DFT results

Compound; Space group; Case; measured; Functional; Remark; Result
Pt₅Ni₂Si; Pbam, #55; -; -; r²SCAN; -; bulk modulus 224 GPa
InYSe₂; R3̄m, #166; -; -; r2SCAN+rVV10; -; energy of formation -1.50 eV per atom
Sm2Ru5Ga9; I4/mmm; (111) surface; -; r²SCAN; -; surface energy 1.65 J/m²
La₆GeSb₂; Amm2, #38; -; -; r2SCAN+rVV10; -; "largest atomic moment 0.29 μB; magnetisation 0.08 T; size of the spin polarisation at Fermi level 7 %"
La₃PbTe₂; Immm, #71; -; -; r²SCAN; -; volume 35.3 Å³ per atom
SnMgN₂; R3̄m, #166; -; SnMgN2 (alloy, Fm-3m): band gap = 2.3 eV; HSE; -; "computed least direct gap 3.42 eV; computed band gap with spin-orbit coupling 3.15 eV"
hexagonal CdTe; P6₃mc, #186; -; CdTe (cubic, F-43m): formation enthalpy = -100.8 kJ/mol (298 K); HSE06+D3; -; energy of formation -0.47 eV per atom
Y2(CN2)3; C2/m; interstitial Cu; -; r²SCAN; in a cell of 22 atoms; volume that one added Cu atom takes up 6.2 Å³
AgZn2GaSe4; I-42m; -; -; an optimally tuned hybrid (PBE-based); -; "tuned share of exact exchange at short range 32.8 %; spread of the Wannier function that it's tuned on 2.39 Å²"
(230) BiSc₂Te surface; Pbcm, #57; -; -; r2SCAN+rVV10; -; work function 3.82 eV
BaRhSb2; Cmcm; -; -; GGA-PBEsol; -; energy of formation -0.80 eV per atom
AlRhTm; Pnma, #62; -; -; r²SCAN; -; volume 18.4 Å³ per atom
(001) Pd₄B surface; C2/c, #15; -; -; RPBE; on (001), next to Pd, at a higher saddle than the lowest, with the bond at 1.91 Å; transition-state energy for splitting O2 in RPBE 0.30 eV
V₂O₅; C2/m, #12; Sn on the vanadium site; -; the study of a defect (r2SCAN+rVV10, against HSE06's band edges); -; defect's formation energy in mid-gap, under the growth that favours it 2.45 eV
AlMo₃V₄; P4/mmm, #123; -; -; r²SCAN; -; energy of the cheapest swap of two unlike atoms -0.64 eV
HfLi₂TeO₆; R3, #146; gap: HSE06; -; the Bethe-Salpeter equation (on r2SCAN's bands); -; "binding energy of the lowest singlet exciton by the Bethe-Salpeter equation 1.101 eV; height of the first bright exciton above the lowest singlet 456 meV; separation of the lowest singlet from the first that isn't dark 0.000 meV; total oscillator strength of the first bright exciton 0.34 per nm³; best-polarised oscillator strength of the first bright exciton 0.5 per nm³; height of the lowest singlet exciton above the lowest triplet 276.1 meV"